B2 CoAl, under an applied pressure of 10 GPa / EAM (force field) (remark: without LO-TO splitting) / highest zone-center phonon frequency 329 cm-1
Hf6TaB7 [C2/m, no. 12] / PET-OMat-S (machine-learned potential) / lowest optical phonon at the zone centre (negative if imaginary) 84.87 cm⁻¹
Co6HfZr2Si6 [C2/m, no. 12], (001) biaxial strain, ε = -0.8% / DFT (PBEsol) / density of states within about 0.4 eV of the Fermi level 0.549 states/eV per atom / energy relative to the unstrained cell 2.145 meV/atom / mean in-plane stress, positive in tension -3.353 GPa
VNbO4 [Cmmm, no. 65], -4.5% uniaxial deformation along [100] / DFT (PBE) / net magnetic moment 0.32 μB/atom
beta-tridymite SiO2 / AM05 (remark: doubtful) / hole mass (harmonic mean over directions) 1.416 m_e
CaMg2Sb2 [P-3m1, no. 164] / GW (G0W0 from PBE) / calculated band gap 1.54 eV
BaSrTi2O6 [I4mm, no. 107], +4.5% [001]/[100] shear strain / SevenNet-0 (machine-learned potential) (remark: doubtful: the reference from which the result counts may be unsound) / energy relative to the unstrained cell 5.720 meV/atom
TaW [P2/m, no. 10] / DFT (PBEsol) / density of states within about 0.2 eV of the Fermi level 0.770 states/eV per atom
ordered Ta5Ge1.5Si1.5 [Fmm2, no. 42], -1% uniaxial deformation along [100] / PET-OMat-S (machine-learned potential) / energy relative to the unstrained cell 1.625 meV/atom / uniaxial stress, positive in tension -3.163 GPa
AgGaTe2 [Ama2, no. 40] / PBE+D3(BJ) / volume 30.9 Å³/atom; vs measured: AgGaTe2 (I-42d): volume 29.51 Å³/atom (diffraction)
MnNiP [P-62m, no. 189] / DFT-LDA / spin polarisation near the Fermi level -42.87 % / largest spin moment on one atom 2.007 μB
AgZnSi [P-6m2, no. 187] / optB88-vdW / calculated band gap 0.00 eV